Calculations on MnNa$_{4}$N$_{2}$S (space group P4/mmm) (at a pressure of 4.5 GPa) with rSCAN yield a near-Fermi-level density of states (DOS, window half-width ≈ 0.2 eV) of 0.227 states/eV per atom.
Calculations on MoPt2-type Ni$_{2}$V (+3% uniaxial deformation along [100]) with PBEsol yield an atomic volume of 11 A^3/atom. As measured, unstrained Ni2V (Immm) has a volume of 11.57 Å³/atom (diffraction).
Calculations on CdP$_{2}$ (space group P2$_{1}$/c) with PBE yield an atomic volume of 24 A^3/atom. Experimentally, CdP2 (Pna21) has a volume of 23.07 Å³/atom (diffraction).
Calculations on In$_{2}$ZnGeO$_{6}$ (space group P$\bar{6}$m2) with r2SCAN yield a lattice parameter a of 3.400 Å, a c-axis lattice parameter of 11.97 Å, a mass density of 6.421 g/cm3 and an average nearest-neighbor distance of 1.957 Å.
Calculations on YLaO$_{3}$ (space group P3m1) ((10$\bar{1}$0) biaxial strain, ε = +3%) with PBE (remark: doubtful) yield a direction-averaged hole mass m$_{h}$ (harmonic mean) of 2.049 m0.
With PBE, we obtain for Li$_{2}$SbNbO$_{6}$ (space group R$\bar{3}$) a direction-averaged hole mass m$_{h}$ (harmonic mean) of 2.354 m0.
With r2SCAN, we obtain for Hf4ZrNbN6 (space group P3m1) (+3% biaxial strain in the (0001) plane) a strain component in the direction normal to (0001) of -2.664 %.
With PET-OMat-S (machine-learned potential), we obtain for CuAu-type InCuSe$_{2}$ (uniaxially strained by +3% along [001], zero transverse strain) a lowest zone-center optical phonon frequency (negative if imaginary) of 53.21 cm-1.